First-principles data

| formula | space group | system | functional | remark | result | experimental value |
|---|---|---|---|---|---|---|
| NdCo2Ge2 | #139 | - | PBEsol | not the ground state | lattice constant a 3.933 Å; lattice constant c 10.28 Å; density 8.509 g/cm³; mean distance to the nearest neighbour 2.468 Å; shortest distance between two atoms 2.312 Å | a = 4.038 Å (CeAl2Ga2 type) |
| Ta | #229 | substitutional In dopant, 1 in 32 | PBE | - | lattice constant a 3.325 Å; mean distance from the doped site to its 8 nearest neighbours 2.944 Å; change in volume per atom 0.487 % | - |
| Pb2STe | R-3m | P substituting for Te, 1 in 7 | PBEsol | - | lattice constant a 4.346 Å; lattice constant c 21.00 Å; mean distance from the doped site to its 6 nearest neighbours 2.918 Å; change in volume per atom -2.373 % | - |
| PdAu | - | slab model of the (11-20) surface, about 8 Å thick ({110} on the underlying cubic axes) | PBEsol | - | lattice constant a 4.851 Å; lattice constant b 4.885 Å; mean distance to the nearest neighbour 2.743 Å; height between the outermost atoms 6.986 Å | - |
| MgZn3O4 | Cm | - | PBE | - | lattice constant a 11.97 Å; lattice constant b 3.296 Å; lattice constant c 5.685 Å; density 4.784 g/cm³; mean distance to the nearest neighbour 1.994 Å; β of the conventional cell 118.3 ° | - |
| YVO4 | #141 | - | PBEsol | - | lattice constant a 7.108 Å; lattice constant c 6.246 Å; density 4.290 g/cm³; mean distance to the nearest neighbour 1.806 Å; shortest distance between two atoms 1.710 Å | a = 7.1, c = 6.27 Å (X-ray diffraction), density = 4.22 g/cm³ (298 K) |
| Ti5C2N3 | R-3m | - | PBEsol | - | lattice constant a 2.998 Å; lattice constant c 36.76 Å | - |
| calcite-type AlBO3 | #167 | Si substituting for B, 1 in 8 | r²SCAN | - | lattice constant a 4.508 Å; lattice constant c 13.83 Å; mean distance from the doped site to its 3 nearest neighbours 1.634 Å; change in volume per atom 2.485 % | - |
| Cd6SSe5 | #8 | - | PBE | - | lattice constant a 22.62 Å; lattice constant b 4.355 Å; lattice constant c 7.541 Å | - |
| PtNiGe2 | #11 | - | PBEsol | - | lattice constant a 5.440 Å; lattice constant b 3.599 Å; lattice constant c 6.004 Å; density 11.27 g/cm³; mean distance to the nearest neighbour 2.390 Å; β of the conventional cell 90.09 ° | - |
| InGaPSb | #160 | Ti substituting for Ga, 1 in 7 | PBE | - | lattice constant a 4.302 Å; lattice constant c 21.20 Å; mean distance from the doped site to its 4 nearest neighbours 2.547 Å; change in volume per atom -0.289 % | - |
| Sr2InTaO6 | #123 | - | PBE | - | lattice constant a 4.112 Å; lattice constant c 8.379 Å; density 6.645 g/cm³; mean distance to the nearest neighbour 2.167 Å; mean distance from Sr to its 12 nearest neighbours 2.937 Å | - |
| TiHfCN | #160 | P substituting for C, 1 in 7 | PBEsol | - | lattice constant a 3.164 Å; lattice constant c 15.38 Å; mean distance from the doped site to its 6 nearest neighbours 2.392 Å; change in volume per atom 3.467 % | - |
| D03 Fe3Si | - | Ga substituting for Si, 1 in 8 | LDA | - | lattice constant a 5.481 Å; mean distance from the doped site to its 8 nearest neighbours 2.420 Å; change in volume per atom 0.588 % | - |
| Li2TaNbO6 | #146 | Mn substituting for Li (site 1 of 2), 1 in 8 | r²SCAN | - | lattice constant a 5.173 Å; lattice constant c 13.87 Å; mean distance from the doped site to its 6 nearest neighbours 2.187 Å; change in volume per atom 1.734 % | - |
| HfTiB4 | P6/mmm | Ag substituting for Ti, 1 in 4 | r²SCAN | - | lattice constant a 3.102 Å; lattice constant c 6.809 Å; mean distance from the doped site to its 12 nearest neighbours 2.475 Å; change in volume per atom 2.729 % | - |